Compound & Space group & System & Method & Remark & Result & experiment \\
\hline
L21 Cu₂HfAl & - & - & phonons alone in r2SCAN, at 300 K & - & mean free path of electrons at 300 K in r2SCAN 9.3 nm & - \\
AuCu3-type YIn₃ & - & - & DFT-PBEsol & - & mean linear thermal expansion at 300 K in the full quasi-harmonic approximation by PBEsol 19.7 10⁻⁶/K; share of the other modes' expansion at 300 K that stiffening modes cancel, by PBEsol 0.0 %; mismatch with 21 × 10⁻⁶/K of the mean linear thermal expansion at 300 K by PBEsol 3.3 10⁻⁶/K & linear thermal expansion coefficient 18.2 10⁻⁶/K (293 K, X-ray diffraction) \\
K-Au compound K₂Au & No. 63 & - & DFT (r2SCAN) & - & energy of formation -0.2 eV per atom & - \\
thallium iron sulfide (TlFeS₂) & No. 119 & - & r2SCAN+rVV10 & - & volume 22 Å³ per atom & TlFeS2 (C2/m): volume 23.69 Å³/atom (diffraction) \\
lithium beryllium aluminum fluoride (LiBeAlF₆) & No. 1 & - & DFT (r2SCAN) & - & static permittivity 4 & - \\
Sc₂CN & No. 166 & - & DFT (r2SCAN) & the magnetic order is undecided & largest atomic moment 0.23 μB; magnetisation 0.08 T; size of the spin polarisation at Fermi level 0.0 %; lead of parallel spins over the best other order 2 meV per magnetic atom & - \\
Rb₃SbO₃ & No. 198 & temperature: 300 & Boltzmann equation in r2SCAN & - & mean lattice thermal conductivity in r2SCAN at 300 K 0.71 W/(m K); lattice thermal conductivity in its worst direction at 300 K by the Boltzmann equation in r2SCAN 0.71 W/(m K); ratio of the best direction's lattice thermal conductivity to the worst's at 300 K by the Boltzmann equation in r2SCAN 1.00; mean width of the phonons, as a share of their frequency, at 300 K by the Boltzmann equation in r2SCAN 5.5 %; share of the lattice thermal conductivity that is tunnelling between modes at 300 K by the Boltzmann equation in r2SCAN 29 % & - \\
BaAu₂GeS₄ & No. 23 & - & r2SCAN+rVV10 & - & static permittivity 12 & - \\
cesium lutetium oxide (CsLuO₂) & No. 46 & - & hybrid DFT (HSE06) & - & calculated least direct gap 4.59 eV & - \\
HoCu3Cl6 & R3 & - & hybrid DFT (HSE06) & 4f levels left out & calculated least direct gap 4.41 eV & - \\
LiCeNi2P2 & P-3m1 & - & DFT-PBEsol & - & rise of the phonon-limited resistivity with temperature at 300 K 0.37 % per K & - \\
LuBr2F & Immm & - & hybrid DFT (HSE06) & - & calculated least direct gap 5.32 eV & - \\